First-principles data

crystal; space group; system; method; remark; result; experiment
hexagonal TiCoGe; P6̄2m; [0001] axis strained uniaxially by +0.8%; r²SCAN; -; "N(E) within ~0.2 eV of E_F 0.615 states/eV per atom; spin polarization around the Fermi energy 17.21 %; maximum local spin moment 0.541 μB"; -
monoclinic SiO₂; P2₁/c; under biaxial strain of -3% in the (001) plane; r²SCAN; "doubtful; without LO-TO splitting"; top zone-centre optical mode 1273 cm^-1; unstrained SiO2 (P42/mnm): highest zone-centre phonon 966.2 cm⁻¹ (Raman)